Task: estimate the LDA result for the point defect v_Zr⁰ (site 2 of 2) in zirconium niobium oxide Zr3NbO8 [Pmm2] (24-site supercell, all Δμ = 0 relative to the elemental phases).
Answer: formation energy 8.96 eV

Q: What does PBE give for a (100)-oriented surface of Zr-Ga compound ZrGa3 [I4/mmm] (7.8 Å thick layer)?
A: The work function is 4.16 eV.

Q: What does HSE03 give for the (11-20) surface of Al5PAs4 [R3m] (4.0 Å film)?
A: The computed smallest direct gap is 2.662 eV.

Task: estimate the optB88-vdW result for the lanthanum ruthenium aluminum boride LaRu2Al2B [P4/mmm].
Answer: density of states within about 0.4 eV of the Fermi level 0.409 states/eV per atom

Q: What does PBEsol give for the point defect P_Se in SSeZn2 [P-4m2] ((001)-oriented, in-plane biaxial strain of -0.8%, 1 of 8 sites doped)?
A: The lattice constant a is 3.857 Å, the lattice constant c is 5.518 Å, the mean distance from the doped site to its 4 nearest neighbours is 2.287 Å and the change in volume per atom is -0.592 %.

Task: estimate the LDA result for a neutral In vacancy (site 1 of 5) in In5PAs4 [Cm] (30-atom cell).
Answer: net spin moment of the cell 1 μB and largest spin moment on one atom 0.207 μB

Q: What does WC give for a (11-20)-oriented surface of cesium potassium bromide CsKBr2 [R-3m] (7.4 Å thick layer)?
A: The computed smallest direct gap is 3.526 eV.

Task: estimate the revTPSS result for a neutral Ti vacancy in TiTaNbC3 [I4mm] (30-atom cell).
Answer: density of states within about 0.4 eV of the Fermi level 0.278 states/eV per atom

Task: estimate the GLLB-SC result for a 2D sheet of SSeSn2 [P2_1/m] (layer count 2).
Answer: mean electron effective mass 0.18 m_e

Q: What does SCAN give for the point defect v_Se⁰ in HgMgSeTe [P3m1] (36-site supercell, all Δμ = 0 relative to the elemental phases) (remark: doubtful: it includes the strain energy of another functional's geometry)?
A: The formation energy is 2.31 eV.

Q: What does PBE give for RhCo [P-6m2]?
A: The mean Fermi velocity is 3.743 10⁵ m/s, the spin polarisation near the Fermi level is -29.94 % and the largest spin moment on one atom is 2.042 μB.

Q: What does PBE+D3(BJ) give for a 2D sheet of SSeW [R3m] (1 ML) (remark: doubtful)?
A: The mean electron effective mass is 0.65 m_e.

Task: estimate the LDA result for a 2D sheet of BiSbTe3 [P2/m] (1 ML).
Answer: electron affinity 4.33 eV

Task: estimate the PBE result for a (001)-oriented surface of W-Al compound WAl12 [Im-3] (11.4 Å thick layer).
Answer: computed band gap 0.00 eV

Task: estimate the r2SCAN+D3(BJ) result for the tantalum tungsten sulfide TaWS4 [P-6m2].
Answer: density of states within about 0.4 eV of the Fermi level 0.331 states/eV per atom

Q: What does HSE06@PBE give for the point defect Se_i⁰ in Se5Te3W4 [Cm] (24-atom simulation cell) (remark: doubtful: the cells may differ in a second way, such as a distortion that only some of them made, so their differences needn't come from the stated change)?
A: The computed widest gap near the Fermi level is 0.788 eV and the computed gap between filled and empty levels is 0.788 eV.

Q: What does MEAM (force field) give for Al6Co2Ni [P-31m] (remark: doubtful: it relaxed to a cell whose proportions differ from the given one's by over 8%)?
A: The volume is 14.2 Å³/atom.

Task: estimate the MACE-MPA-0 (machine-learned potential) result for a (010)-oriented surface of AsNbPTa [Imm2] (5.1 Å thick layer).
Answer: surface energy 2.19 J/m2

Task: estimate the PBE result for Ta2NbV3N6 [P-6] (remark: doubtful: it includes the strain energy of another functional's geometry).
Answer: energy of mixing from TaVN2 and NbVN2 in the P-6 structure 0.247 meV/atom

Q: What does PBEsol give for GeHfO6Zn2 [R3]?
A: The longitudinal speed of sound in a polycrystal is 6.689 km/s, the transverse speed of sound in a polycrystal is 3.541 km/s and the elastic Debye temperature is 538.5 K.

Q: What does PBEsol give for the tungsten molybdenum oxide WMoO6 [Cmm2]?
A: The lattice constant a is 10.72 Å, the lattice constant b is 10.74 Å and the lattice constant c is 3.881 Å.

Q: What does HSE06@PBE give for a (010)-oriented surface of gallium aluminum nitride Ga3AlN4 [Cm] (6.4 Å thick layer)?
A: The electron affinity is 3.57 eV.

Task: estimate the PBEsol result for a (11-20)-oriented surface of CMoNTa [P-6m2] (5.4 Å thick layer).
Answer: work function 4.03 eV

Task: estimate the PBE0@PBE result for a (10-10)-oriented surface of α-sodium disulfide [P-62m] (4.4 Å thick layer).
Answer: ionization energy 4.46 eV

Q: What does r2SCAN+rVV10 give for a (110)-oriented surface of MoReS2Te2 [Imm2] (5.0 Å thick layer)?
A: The density of states within about 0.2 eV of the Fermi level is 0.482 states/eV per atom.

Task: estimate the r2SCAN result for the point defect v_S⁰ (site 2 of 3) in a sheet of S7SeW4 (36-atom simulation cell) (remark: doubtful).
Answer: electron affinity 4.49 eV

Task: estimate the PBE result for Ta2Si (ditantalum silicide) [Fm-3m].
Answer: density of states within about 0.4 eV of the Fermi level 0.665 states/eV per atom

Task: estimate the revPBE result for a slab cut parallel to the (001) plane of Au-Al compound Au2Al (around 9 Å in thickness).
Answer: computed band gap 0.00 eV

Q: What does PBE give for the barium tin niobium oxide Ba2SnNbO6 [P4/mmm] (remark: doubtful)?
A: The density of states within about 0.4 eV of the Fermi level is 0.161 states/eV per atom.

Task: estimate the PBEsol result for 2H-TaS2 [P63/mmc] (remark: doubtful: it includes the strain energy of another functional's geometry).
Answer: formation energy -1.14 eV/atom
In the lab, it shows a formation enthalpy of -354 kJ/mol (powder, Kubaschewski's thermochemical tables).

Q: What does r2SCAN give for the point defect Sb_Cd (next to 4 Se) in Cd3Se2Te [P6_3mc] (1 in every 18 substituted)?
A: The lattice constant a is 4.479 Å, the lattice constant c is 21.76 Å, the mean distance from the doped site to its 4 nearest neighbours is 2.862 Å and the change in volume per atom is 1.717 %.

Q: What does PBEsol+D3 give for a (010)-oriented surface of calcium lead fluoride CaPbF4 [P2_1/m] (3.8 Å thick layer)?
A: The electron affinity is 1.78 eV.